Calculated properties

| crystal | symmetry | case | measured | functional | remark | low-frequency dielectric constant |
|---|---|---|---|---|---|---|
| monoclinic Ga3AlP2As2 | Cm, monoclinic | - | - | PBE | doubtful | 14 |
| perovskite barium zirconium sulfide | Pnma, orthorhombic | (100) biaxial strain, ε = +1% | unstrained BaZrS3 (distorted perovskite (GdFeO3 type), Pnma): static permittivity 80 (single crystal, impedance spectroscopy) | r2SCAN | doubtful | 28 |